AgCu intermetallic in I4_1/amd, #141
functional: SevenNet-l3i5 (machine-learned potential)
remark: without LO-TO splitting
ω_max(Γ): 189 cm^-1

Mg2HgZn2Se5 (magnesium mercury zinc selenide) in R3m, #160
functional: PET-OMat-S+D3(BJ) (machine-learned potential)
remark: without LO-TO splitting
ω_max(Γ): 328 cm^-1

RuPt5 intermetallic in C2/m, #12
functional: HSE06
remark: without LO-TO splitting
ω_max(Γ): 203 cm^-1

MgCd3Se3Te in P3m1, #156, using the MgZn3Se3Te cell parameters
functional: PBEsol
remark: without LO-TO splitting
ω_max(Γ): 349 cm^-1

CaSrMgMoO6 in F-43m, #216
functional: LDA
remark: without LO-TO splitting
ω_max(Γ): 884 cm^-1

HfMoTi2N4 (hafnium molybdenum titanium nitride) in Pmmm, #47
functional: PET-MAD-S 1.6 (machine-learned potential)
remark: without LO-TO splitting
ω_max(Γ): 614 cm^-1

YZrLi2 intermetallic in Fm-3m, #225
functional: HSE06
remark: without LO-TO splitting
ω_max(Γ): 365 cm^-1

YLiSTe in R-3m, #166
functional: HSE12
remark: without LO-TO splitting
ω_max(Γ): 325 cm^-1

LaTiAlGe2 (lanthanum titanium aluminum germanide) in I-4m2, #119
functional: PBEsol
remark: without LO-TO splitting
ω_max(Γ): 305 cm^-1

YPd2Ge2 (yttrium palladium germanide) in I4/mmm, #139
functional: HSE06
remark: without LO-TO splitting
ω_max(Γ): 264 cm^-1

CuGa3P2Te2 in P-4m2, #115, using the CuGa3P2Se2 cell parameters
functional: SG4
remark: without LO-TO splitting
ω_max(Γ): 388 cm^-1

Cu2CdGeSeTe3 in Cm, #8, biaxially strained by +1.5% in the (001) plane
functional: MACE-MPA-0 (machine-learned potential)
remark: without LO-TO splitting
ω_max(Γ): 207 cm^-1

ZrRhAuZn intermetallic in I-4m2, #119
functional: PBEsol
remark: without LO-TO splitting
ω_max(Γ): 219 cm^-1

Au2CdSiTe4 in I-42m, #121
functional: PET-MAD-S 1.6 (machine-learned potential)
remark: without LO-TO splitting
ω_max(Γ): 327 cm^-1

NbVRu intermetallic in I4mm, #107
functional: r²SCAN
remark: without LO-TO splitting
ω_max(Γ): 314 cm^-1

Ba2CoIn intermetallic in R3m, #160
functional: r²SCAN
remark: without LO-TO splitting
ω_max(Γ): 171 cm^-1

ScGaAl2N4 (scandium gallium aluminum nitride) in Cmmm, #65, -1.5% [100] uniaxial strain
functional: HSE06
remark: without LO-TO splitting
ω_max(Γ): 780 cm^-1

NaRhS2 in P-3m1
functional: r2SCAN+D3(BJ)-ATM
remark: without LO-TO splitting
ω_max(Γ): 331 cm^-1

AgZnVO4 (silver zinc vanadium oxide) in I-4, #82, +1.6% biaxial strain parallel to (100), zero out-of-plane strain
functional: r²SCAN
remark: without LO-TO splitting
ω_max(Γ): 845 cm^-1

1T-TaS2 in P-3m1, +2.4% biaxial strain in the (0001) plane, other dimensions held
functional: r2SCAN+D3(BJ)
remark: without LO-TO splitting
ω_max(Γ): 369 cm^-1
measured: unstrained TaS2 (2H, P63/mmc): highest zone-centre phonon 404 cm⁻¹ (single crystal, 300 K, Raman spectroscopy)

AuCd-type NbPt, shear strain of +1.8% between the [010] and [001] directions
functional: SG4
remark: without LO-TO splitting
ω_max(Γ): 217 cm^-1

ZrTe2 (zirconium telluride) in R-3m, #166, biaxially strained by -0.5% in the (0001) plane
functional: r2SCAN+D3(BJ)
remark: without LO-TO splitting
ω_max(Γ): 217 cm^-1

ScVO4 (scandium vanadium oxide) in P2/c, #13, -1.6% [010] uniaxial strain
functional: PBEsol
remark: without LO-TO splitting
ω_max(Γ): 848 cm^-1
measured: unstrained ScVO4 (I41/a): highest zone-centre phonon 826.1 cm⁻¹ (powder, Raman)

InGaCdO4 in R3m
functional: r²SCAN
remark: without LO-TO splitting
ω_max(Γ): 624 cm^-1

InB3As2SbP in Pm, #6
functional: PBEsol
remark: without LO-TO splitting
ω_max(Γ): 734 cm^-1

RuNO2F6 in Cmmm, #65, at 6 GPa
functional: rVV10
remark: doubtful: it relaxed to a cell whose proportions differ from the given one's by over 8%; without LO-TO splitting
ω_max(Γ): 2328 cm^-1

SiH3I in Pmn21
functional: rVV10
remark: without LO-TO splitting
ω_max(Γ): 2190 cm^-1

In2GaAsPSb in Cm, #8, shear strain of +3.38% between the [100] and [010] directions
functional: PBEsol
remark: without LO-TO splitting
ω_max(Γ): 336 cm^-1

Cd2Si2P3As in C2, #5
functional: PET-OMAD-S (machine-learned potential)
remark: without LO-TO splitting
ω_max(Γ): 471 cm^-1

Ga2NAs in P-4m2, #115
functional: optPBE-vdW
remark: without LO-TO splitting
ω_max(Γ): 483 cm^-1

β-HfMo2O8, +3% [100] uniaxial strain, lateral dimensions fixed
functional: r²SCAN
remark: without LO-TO splitting
ω_max(Γ): 1020 cm^-1

CsKH2 (cesium potassium hydride) in R3m, #160, using the CsRbH2 cell parameters
functional: PBEsol
remark: without LO-TO splitting
ω_max(Γ): 696 cm^-1